Q: What does the RPA on the bulk modulus (on r2SCAN's orbitals) give for Hf3ZrN4 (space group No. 221)?
A: The bulk modulus by the RPA is 283 GPa.

Q: What does the RPA on the bulk modulus (on r2SCAN's orbitals) give for Au2ZrAl (space group No. 225)?
A: The bulk modulus by the RPA is 149.6 GPa.

Q: What does the RPA on the bulk modulus (on r2SCAN's orbitals) give for half-Heusler ZrIrAs?
A: The bulk modulus by the RPA is 180.8 GPa.

Q: What does the RPA on the bulk modulus (on r2SCAN's orbitals) give for Zr2Zn2Al (space group P4/mbm)?
A: The bulk modulus by the RPA is 111.7 GPa.

Q: What does the RPA on the bulk modulus (on r2SCAN's orbitals) give for Th2Ni3P4 (space group No. 115)?
A: The bulk modulus by the RPA is 159 GPa.

Task: estimate the the RPA on the bulk modulus (on r2SCAN's orbitals) result for Ti3GeO8 (space group No. 65).
Answer: bulk modulus by the RPA 236 GPa

Q: What does the RPA on the bulk modulus (on r2SCAN's orbitals) give for Ag2AlBSe4 (space group No. 82)?
A: The bulk modulus by the RPA is 68 GPa.

Task: estimate the the RPA on the bulk modulus (on r2SCAN's orbitals) result for Y4SbTe3 (space group I4/mmm).
Answer: bulk modulus by the RPA 66.7 GPa

Q: What does the RPA on the bulk modulus (on r2SCAN's orbitals) give for B2 AuZn (space group Pm-3m)?
A: The bulk modulus by the RPA is 128.5 GPa.
Measurements on it find a bulk modulus of 122 GPa (neutron scattering in a pressure cell).

Q: What does the RPA on the bulk modulus (on r2SCAN's orbitals) give for K4BaSb2 (space group No. 166)?
A: The bulk modulus by the RPA is 18.5 GPa.

Task: estimate the the RPA on the bulk modulus (on r2SCAN's orbitals) result for Cu2InAlSe2S2 (space group No. 1).
Answer: bulk modulus by the RPA 75.5 GPa

Q: What does the RPA on the bulk modulus (on r2SCAN's orbitals) give for AcNbO4 (space group No. 88)?
A: The bulk modulus by the RPA is 107 GPa.

Task: estimate the the RPA on the bulk modulus (on r2SCAN's orbitals) result for Zn2ZrO4 (space group No. 95).
Answer: bulk modulus by the RPA 173 GPa

Task: estimate the the RPA on the bulk modulus (on r2SCAN's orbitals) result for Ti3WC4 (space group No. 166).
Answer: bulk modulus by the RPA 289 GPa

Task: estimate the the RPA on the bulk modulus (on r2SCAN's orbitals) result for NbNi15Sb4 (space group P4/mmm).
Answer: bulk modulus by the RPA 178 GPa

Task: estimate the the RPA on the bulk modulus (on r2SCAN's orbitals) result for RuOs (space group No. 187).
Answer: bulk modulus by the RPA 376 GPa

Task: estimate the the RPA on the bulk modulus (on r2SCAN's orbitals) result for Ni2Ga (space group No. 194).
Answer: bulk modulus by the RPA 170 GPa

Task: estimate the the RPA on the bulk modulus (on r2SCAN's orbitals) result for Sc3RhAl3Si2 (space group No. 189).
Answer: bulk modulus by the RPA 115 GPa

Task: estimate the the RPA on the bulk modulus (on r2SCAN's orbitals) result for chalcopyrite AgGaSe2 (space group I-42d).
Answer: bulk modulus by the RPA 60.1 GPa
In the lab, AgGaSe2 (I-42d) shows a bulk modulus of 59.8 GPa (chalcopyrite).

Q: What does the RPA on the bulk modulus (on r2SCAN's orbitals) give for Zn4Se3S (space group No. 160)?
A: The bulk modulus by the RPA is 68.9 GPa.

Task: estimate the the RPA on the bulk modulus (on r2SCAN's orbitals) result for Sc4SiS2 (space group No. 65).
Answer: bulk modulus by the RPA 78 GPa

Task: estimate the the RPA on the bulk modulus (on r2SCAN's orbitals) result for Zr4BN3 (space group No. 221).
Answer: bulk modulus by the RPA 235 GPa

Task: estimate the the RPA on the bulk modulus (on r2SCAN's orbitals) result for Sc6SbSe5 (space group No. 12).
Answer: bulk modulus by the RPA 83.3 GPa

Task: estimate the the RPA on the bulk modulus (on r2SCAN's orbitals) result for Ba4Zr3O10 (space group No. 139).
Answer: bulk modulus by the RPA 143.5 GPa

Q: What does the RPA on the bulk modulus (on r2SCAN's orbitals) give for RbSrCl3 (space group No. 221)?
A: The bulk modulus by the RPA is 24 GPa.

Task: estimate the the RPA on the bulk modulus (on r2SCAN's orbitals) result for pyrite-type ZnSe2 (space group Pa-3).
Answer: bulk modulus by the RPA 70.4 GPa

Task: estimate the the RPA on the bulk modulus (on r2SCAN's orbitals) result for AgSn2Te3 (space group No. 164).
Answer: bulk modulus by the RPA 54.1 GPa

Q: What does the RPA on the bulk modulus (on r2SCAN's orbitals) give for beta-ditantalum nitride?
A: The bulk modulus by the RPA is 300 GPa.
When Ta2N (phase not stated) is measured, the bulk modulus is 360 GPa.

Q: What does the RPA on the bulk modulus (on r2SCAN's orbitals) give for Hf2CoCuGe2 (space group No. 156)?
A: The bulk modulus by the RPA is 152 GPa.

Task: estimate the the RPA on the bulk modulus (on r2SCAN's orbitals) result for ε-titanium monoxide.
Answer: bulk modulus by the RPA 224 GPa

Task: estimate the the RPA on the bulk modulus (on r2SCAN's orbitals) result for Sc5CS4 (space group C2/m).
Answer: bulk modulus by the RPA 109.7 GPa

Task: estimate the the RPA on the bulk modulus (on r2SCAN's orbitals) result for HfTa2B6 (space group No. 191).
Answer: bulk modulus by the RPA 291 GPa